First-principles data

1. TaRu3Al2 (space group P4/mmm), Hf substituting for Ta, 1 in 4: HSE06 hybrid DFT substitution energy 0.01 eV
2. ZnMg5 (space group R32, rhombohedral): r2SCAN+D3(BJ) (remark: doubtful) density of states within about 0.4 eV of the Fermi level 0.296 states/eV per atom
3. Al5CuIr4(110) surface (space group P4/mmm, tetragonal), 8.4 Å thick film: r2SCAN+SOC density of states within about 0.2 eV of the Fermi level 0.385 states/eV per atom
4. Sr2IrN2 (space group I4/mmm): PET-MAD-S 1.6 (machine-learned potential) lowest optical phonon at the zone centre (negative if imaginary) 105.4 cm⁻¹
5. BiInAu4Sb2 (space group I4/mmm, tetragonal), point defect Pb_{Bi}, 1/4 substitution: HSE06 hybrid DFT density of states within about 0.4 eV of the Fermi level 0.394 states/eV per atom
6. GaPd2Sc2 (space group Immm, orthorhombic), neutral point defect Ga_{Pd}, supercell size: 30 atoms, reference: pure elements: PET-OMAD-S (machine-learned potential) defect formation energy 0.74 eV
7. Sr2Ag2Ga (space group C2/c), (100) surface, 15.0 Å film: HSE06 hybrid DFT (remark: doubtful: it includes the strain energy of another functional's geometry) surface energy 0.53 J/m²
8. Ti3Hf2Ge4 (space group P21/c, monoclinic): r2SCAN meta-GGA lattice constant a 6.910 Å, lattice constant b 6.894 Å, lattice constant c 6.743 Å, density 8.704 g/cm³, mean distance to the nearest neighbour 2.584 Å, β of the conventional cell 110.0 °
9. Y2ZrZn3 (space group P-3m1), (10-10) surface, 12.6 Å film: r2SCAN meta-GGA mean distance to the nearest neighbour 2.912 Å, distance between the film's outermost nuclei 11.28 Å, shortest distance between two atoms 2.810 Å
10. Cs2N3Br (space group P4/mbm, tetragonal): TASK mean electron mass 1.06 electron masses
11. Cu4NaSe4 (space group P-3m1, trigonal): SCAN (remark: doubtful: it includes the strain energy of another functional's geometry) energy of formation -0.36 eV per atom
12. TiZr2HfN4(010) surface (space group C2/m, monoclinic), 7.9 Å thick film: r2SCAN+D3(BJ) work function 3.21 eV
13. Cd4HgS3Se2 (space group R3m), (010) surface, 8.4 Å film: vdW-DF2 computed smallest direct gap 1.418 eV
14. Mo3WSe4Te4 (space group Pmm2, orthorhombic), neutral point defect W_{Se} (next to 2 Mo and 1 W), supercell of 24 atoms: r2SCAN+rVV10 mean outward shift of the defect site's first shell of neighbours -0.190 Å, largest shift of a host atom 0.342 Å
15. Bi2YLa (space group R-3m, rhombohedral), point defect Si_{Bi}, 1/14 substitution: SevenNet-l3i5 (machine-learned potential) substitution energy 0.57 eV
16. Tl2PdF6(10-11) surface (space group P-3m1, trigonal), 10.4 Å thick film: DFT-LDA electron affinity 6.28 eV
17. AgCdPd12Pt2 (space group I4/mmm, tetragonal): DFT (PBEsol) energy of formation -0.07 eV per atom
18. Ba3IrO6, (010) film, about 12 Å thick (on the ordered crystal's own axes): r2SCAN meta-GGA (remark: not the ground state) electron affinity 3.42 eV
19. 2H-AlAgO2: r2SCAN meta-GGA lattice constant a 2.879 Å, lattice constant c 12.25 Å [lab value: a = 2.896, c = 12.219 Å (2H, single crystal, X-ray diffraction)]
20. ScSe2(001) surface (space group C2/m, monoclinic), 20.9 Å thick film: DFT-LDA (remark: doubtful: it includes the strain energy of another functional's geometry) surface energy 0.52 J/m²
21. MoSc6As2(10-10) surface (space group P-62m, hexagonal), 6.3 Å thick film: r2SCAN meta-GGA surface energy 1.06 J/m²
22. Zn2MgO3 (space group Amm2, orthorhombic), point defect Cu_{Zn} (site 3 of 4), 1/8 substitution: DFT-LDA computed widest gap near the Fermi level 0.294 eV, computed gap between filled and empty levels 0.294 eV [lab value: Zn2MgO3 (alloy, P63mc): band gap = 3.99 eV (film, optical transmission)]
23. LaAt3 (space group Cmcm, orthorhombic), freestanding sheet, 1-layer-thick film: DFT-LDA hole mass (harmonic mean over directions) 0.372 m_e
24. Zn2Au4LaMg (space group R-3m, rhombohedral): PET-MAD-S 1.6 (machine-learned potential) bulk modulus 83 GPa
25. Bi2MnS4 (space group P-1, triclinic), point defect Sb_{Mn} (site 2 of 2), 1/4 substitution: r2SCAN meta-GGA (remark: not the ground state; doubtful: the moment doesn't fit the electron count, so bands are partly filled on this k-mesh) net spin moment of the cell 14.92 μB, largest spin moment on one atom 4.475 μB
26. Pd4Pt2Cu2Fe (space group Imm2, orthorhombic): EAM (force field) bulk modulus 194 GPa
27. PtEuSi (space group P213, cubic): r2SCAN meta-GGA density of states within about 0.4 eV of the Fermi level 2.217 states/eV per atom, spin polarisation near the Fermi level 90.50 %, largest spin moment on one atom 6.846 μB
28. RuNb2Si2(100) surface (space group P4/mbm, tetragonal), 6.1 Å thick film: HISS computed band gap 0.00 eV
29. Ga2Pt2Ca(100) surface (space group P4/nmm, tetragonal), 4.1 Å thick film: r2SCAN meta-GGA surface energy 1.07 J/m²
30. Mg2Zn5O7 (space group Immm): DFT (PBEsol) shear modulus (Hill average) 80.12 GPa, Young's modulus (Hill average) 209.0 GPa, Poisson's ratio (Hill average) 0.304
31. MgCs2Cl4(100) surface (space group I4/mmm, tetragonal), 10.1 Å thick film: DFT (PBEsol) surface energy 0.19 J/m²
32. IrCuS2 (space group P21/m, monoclinic): r2SCAN meta-GGA mean electron mass 0.38 electron masses